First-principles data

Calculations on zinc-blende BeS (F-43m) with TASK yield a calculated smallest vertical gap minus fundamental gap at the TASK level of 2.70 eV. With r²SCAN, we obtain for Ni7Cu (Fm-3m) a second-largest principal plasma energy ħω_p as a fraction of the largest of 1, a solar absorptance of a flat surface of 27 %, a visible light transmittance of a film 10 nm thick of 21 %, a quasi-static Q_LSPR (−ε_1/ε_2) at 532 nm of 0.61, a reflectivity at 532 nm of 66 % and a ΔR between polarizations at 532 nm of 0 points. With r²SCAN, we obtain for CaGe(PO₄)₂(100) (C2/c) a surface energy γ of 0.87 J/m2. Calculations on Ba₂TiOF₆ (Cc) with r²SCAN yield a r2SCAN high-frequency relative permittivity of 2.74. With r²SCAN, we obtain for NiIrP (Pnma) an E_f of -0.39 eV atom⁻¹. With r²SCAN, we obtain for Ba₂Ga₃Sn(110) (Pmm2) a surface energy γ of 0.70 J/m2. Calculations on Fe₇Ge₄ (Cmcm) with r²SCAN yield an atomic volume of 12.9 Å3/atom. With r²SCAN, we obtain for ZnAlAsS (I212121) a total magnetic moment per atom of 0.00 μ_B/atom. With r²SCAN+D4, we obtain for hexagonal Bi₂Ge₂Te₅(0001) an ionization potential (IP) of 5.17 eV. Calculations on InPaO₄ (I4₁/amd) with DD-r²SCANH with spin-orbit coupling yield a calculated band gap E_g of 4.45 eV. Calculations on BiCd4O(BO3)3 (Cm) with HSE06 yield an atomic volume of 12.3 Å3/atom. Experiment gives it a volume of 12.21 Å³/atom (293 K, diffraction). With r²SCAN, we obtain for CoGeS (Pbca) a modulus of rigidity of 97 GPa and an elastic modulus of 235 GPa. With r²SCAN, we obtain for Ce₃IrI₃ (I4₁32) an E_f of -1.37 eV atom⁻¹. With r²SCAN+rVV10, we obtain for RhAsS(100) (P2₁3) a surface energy γ of 1.48 J/m2. With r²SCAN+rVV10, we obtain for Rb₂AgRhBr₆ (P-3m1) a calculated Kane parameter E_p for the transition across the lowest direct bandgap of 0.00 eV. With r²SCAN+U, we obtain for Mn₃Cr(PO₄)₄ (Pm) an E_f of -2.35 eV atom⁻¹. With HSE06, we obtain for CuPt-ordered InGaP₂ an E_f of -0.39 eV atom⁻¹. With r²SCAN, we obtain for NiAs-type vanadium monophosphide(10-10) (P6₃/mmc) an E_vac − E_F of 5.01 eV. Calculations on Cs₂GeI₂Cl₄ (I4/mmm) with a photodiode's simulation (drift-diffusion, with HSE06's gap and AMSET on r²SCAN's bands) yield a photodetector bandwidth of 0.52 GHz, a bandwidth-efficiency product of 0.52 GHz, a saturation photocurrent per unit area of 14.9 A/cm² and a quantum efficiency at a wavelength of 193 nm of 100 %. With r²SCAN with the gap of HSE06, with independent particles, we obtain for diopside (calcium magnesium disilicate) (C2/c) a largest principal static electronic refractive index n(0) of 1.68 and an effective single-oscillator energy of 13.5 eV. With r²SCAN, we obtain for the (001) surface of Au4Se5S (Pmmn) a surface energy γ of 0.02 J/m2. With r²SCAN, we obtain for ZrNb₃In₂C₂ (P3m1) an E_f of -0.60 eV atom⁻¹. With optB86b-vdW, we obtain for ullmannite-type PdSbSe an E_f of -0.41 eV atom⁻¹. With r²SCAN, we obtain for tricalcium dinitride (R-3c) a bulk modulus K of 77 GPa. Calculations on the (0001) surface of ZnAl2S4 (P-3m1) with r²SCAN+rVV10 yield an ionization potential (IP) of 4.00 eV. With r²SCANh, we obtain for V2P3O10 (P21/m) an atomic volume of 11.5 Å3/atom. Calculations on the (041) surface of CaPtZn2 (Cmcm) with r²SCAN yield a surface energy γ of 0.94 J/m2. With AMSET in r²SCAN with spin-orbit coupling, we obtain for Bi₂OSe₂ (P4/nmm) (temperature: 300, carriers: electrons, doping: 19) an AMSET-predicted Seebeck coefficient α at 300 K for 10¹⁹ cm⁻³ electron doping of -239 uV/K. Calculations on Li₂Y₄InGe₄(60-1) (C2/m) with r²SCAN yield an E_vac − E_F of 3.46 eV. Calculations on germanium(IV) selenide (R-3m) with r²SCAN+rVV10 yield a κ-weighted median phonon MFP (r2SCAN, BTE, 300 K) of 18.8 nm, a relative weight of four-phonon processes in the scattering of heat-conducting phonons at 300 K (r2SCAN Boltzmann transport) of 5.5 % and a gain in phonon thermal conductivity at 300 K on removing isotope scattering (r2SCAN with a dispersion correction) of 2.0 %. Calculations on the (102) surface of MnCoGe4 (I4/m) with r²SCAN yield an E_vac − E_F of 4.38 eV. Calculations on Ba2YCu2CoO7 (Pmmm) with r²SCAN yield a maximum local moment m_max of 2.01 Bohr magnetons, a saturation magnetization of 0.00 T, a spin polarization ratio at the Fermi energy (absolute value) of 0.00 % and a ferromagnetic stabilization energy relative to the lowest competing magnetic order of -8 meV per magnetic atom.